Computed values

AgAs2 (space group I4/mmm); DFT-PBE; average DOS within approximately ±0.2 eV of the Fermi level: 0.325 states/eV per atom; mean Fermi speed: 10.03 10⁵ m/s; energy per atom referenced to the Pnnm structure: 93.72 meV/atom
LiAg2Al (space group P4/mmm), (001)-plane biaxial strain: +1.5%, cell clamped out of plane; BLYP; average DOS within approximately ±0.2 eV of the Fermi level: 0.292 states/eV per atom; mean Fermi speed: 11.11 10⁵ m/s; E_strain: 2.451 meV/atom; avg. in-plane stress (+ = tension): 1.528 GPa
GeInSbS4 (space group I-4m2); SCAN (remark: doubtful); average DOS within approximately ±0.2 eV of the Fermi level: 0.081 states/eV per atom
SnHgSTe (space group Pmm2); SCAN; average DOS within approximately ±0.2 eV of the Fermi level: 0.168 states/eV per atom; mean Fermi speed: 5.884 10⁵ m/s
PtTe2 (space group P-3m1); DFT-PBEsol; average DOS within approximately ±0.2 eV of the Fermi level: 0.412 states/eV per atom; mean Fermi speed: 5.823 10⁵ m/s; direction-averaged Drude plasma frequency: 4.806 eV; intraband plasma energy for polarisation parallel to the basal plane: 4.994 eV; ħω_p,c: 4.406 eV; ⟨ρλ⟩ (orientational average): 16.23 10⁻¹⁶ Ω m² [lab value: plasma energy = 3.43 eV (in the basal plane, 10 K, Drude-Lorentz fit to infrared conductivity), plasma energy = 3.43 eV (in the basal plane, at 10 K, from infrared reflectivity, on a single crystal)]
PdPt2 (space group P-3m1), at the lattice parameters of PdNi2; DFT-PBE; average DOS within approximately ±0.2 eV of the Fermi level: 1.332 states/eV per atom; mean Fermi speed: 4.463 10⁵ m/s
tetragonal CrB; SCAN; average DOS within approximately ±0.2 eV of the Fermi level: 0.494 states/eV per atom
Ag3CuCo2Sn2 (space group Amm2), +3% uniaxial strain along [100], other dimensions held; DFT-PBEsol; average DOS within approximately ±0.2 eV of the Fermi level: 0.753 states/eV per atom; spin polarization ratio near the Fermi energy: -47.36 %; maximum site-projected spin moment: 1.316 μ_B; E_strain: 7.378 meV/atom; σ (uniaxial, tension positive): 4.917 GPa
AuBiOSe (space group R3m); DFT (r2SCAN); average DOS within approximately ±0.2 eV of the Fermi level: 0.101 states/eV per atom
IrCo5 (space group C2/m), +1.5% uniaxial strain along [100], other dimensions held; DFT-PBEsol; average DOS within approximately ±0.2 eV of the Fermi level: 1.356 states/eV per atom; spin polarization ratio near the Fermi energy: -41.60 %; maximum site-projected spin moment: 1.770 μ_B; σ (uniaxial, tension positive): 6.213 GPa
SnCu (space group R-3m), on the lattice of AlCu; DFT-PBEsol; average DOS within approximately ±0.2 eV of the Fermi level: 0.273 states/eV per atom
Sc2V2GeSi (space group P4mm); WC; average DOS within approximately ±0.2 eV of the Fermi level: 0.936 states/eV per atom; spin polarization ratio near the Fermi energy: 4.46 %; maximum site-projected spin moment: 0.187 μ_B
WSnS2Se2 (space group Cm); PBE+D3(BJ); average DOS within approximately ±0.2 eV of the Fermi level: 0.285 states/eV per atom
TiCoGa5 (space group P4/mmm), ε_[001] = +2%, uniaxial; rev-vdW-DF2; average DOS within approximately ±0.2 eV of the Fermi level: 0.408 states/eV per atom; E_strain: 1.970 meV/atom; σ (uniaxial, tension positive): 2.570 GPa
HfSnTe4 (space group P-3m1); optB88-vdW; average DOS within approximately ±0.2 eV of the Fermi level: 0.341 states/eV per atom; shear modulus (VRH average): 11.77 GPa; Young's modulus E in the Hill approximation: 30.72 GPa; elastic stiffness constant C11: 68.48 GPa; elastic stiffness constant C12: 24.71 GPa; elastic stiffness constant C13: 12.81 GPa
maldonite (Au2Bi), under 0.5 GPa; DFT-PBE; average DOS within approximately ±0.2 eV of the Fermi level: 0.230 states/eV per atom